Task: estimate the DFT (LDA) result for SnGe in I-4m2 (at 6 GPa).
Answer: mean atomic volume 20.9 Å³ per atom

Task: estimate the DFT (LDA) result for Mg$_3$S$_2$Se in P3m1, trigonal.
Answer: mean atomic volume 22.9 Å³ per atom

Task: estimate the DFT-PBEsol result for intermetallic CuZr in Cm, monoclinic (biaxial ε$_∥$ = +1.5%, (010) plane).
Answer: mean atomic volume 17.1 Å³ per atom

Q: What does r2SCAN+rVV10 give for CaSn2ZnSe4 in P4mm (at 2 GPa)?
A: The mean atomic volume is 24.6 Å³ per atom.

Task: estimate the rev-vdW-DF2 result for Sc2Ge2Te5 in P-3m1 (+3% uniaxial strain along [1-100]).
Answer: mean atomic volume 29.0 Å³ per atom

Task: estimate the DFT (LDA) result for the chromium iron chloride CrFeCl$_4$ in Cm, monoclinic (biaxial ε$_∥$ = -1.2%, (001) plane).
Answer: mean atomic volume 18.8 Å³ per atom

As measured, Ag2Te (P21/c) has a volume of 22.58 Å³/atom (295 K, diffraction).
Q: What does DFT-PBEsol give for silver(I) telluride in Cmce, orthorhombic?
A: The mean atomic volume is 22.7 Å³ per atom.

Task: estimate the DFT-PBE result for RuCoTiSi6 in Imm2 (remark: doubtful).
Answer: mean atomic volume 14.5 Å³ per atom

In experiments on MgAl2C2 (P-3m1), the volume is 11.49 Å³/atom (298 K, diffraction).
Q: What does DFT (LDA) give for T2-MgAl$_2$C$_2$ in P$\bar{3}$m1, trigonal?
A: The mean atomic volume is 11.1 Å³ per atom.

Q: What does SevenNet-0 (machine-learned potential) give for the titanium tantalum vanadium silicide Ti$_2$TaVSi$_4$ in Pmm2, orthorhombic (biaxial ε$_∥$ = +0.5%, (001) plane) (remark: doubtful: it relaxed to a cell whose proportions differ from the given one's by over 8%)?
A: The mean atomic volume is 15.3 Å³ per atom.

Experimentally, NbC (Fm-3m) has a volume of 11.16 Å³/atom (diffraction).
Q: What does DFT-PBE give for rock-salt NbC in Fm-3m?
A: The mean atomic volume is 11.3 Å³ per atom.

Q: What does PBEsol+D3 give for the cadmium zinc telluride CdZnTe$_2$ in P3m1, trigonal?
A: The mean atomic volume is 29.8 Å³ per atom.